Calculated properties

compound	symmetry	case	theory	result	experiment
CdPbO2	Pmm2	at 8 GPa	rVV10	calculated lowest direct bandgap 1.104 eV	-
InSiTe3	P-31m	ε_biax = -0.5% in the (0001) plane	r2SCAN+D4	calculated lowest direct bandgap 0.985 eV	-
Ga3AlSe3S	P3m1	+1.5% biaxial strain in the (0001) plane	HSE06+D3	calculated lowest direct bandgap 1.880 eV; E_strain 4.066 meV/atom; mean in-plane stress (negative in compression) 1.815 GPa	-
Bi2Te3	Fdd2	-	PBEsol+D3	calculated lowest direct bandgap 0.418 eV	Bi2Te3 (R-3m): smallest direct gap 0.18 eV
hexagonal BN	-	-	HSE06@PBE	calculated lowest direct bandgap 4.853 eV	BN (hexagonal layered, P63/mmc): smallest direct gap 6.36 eV (film, 300 K, photocurrent excitation spectroscopy)
Ge2Bi2Se5	-	atomically thin sheet	DFT-PBEsol	calculated lowest direct bandgap 0.729 eV	-
C4H6O2S2	P-1	-	DD-r2SCANH	calculated lowest direct bandgap 5.674 eV	-
C17H15NO4	P1	-	B3LYP	calculated lowest direct bandgap 3.701 eV	-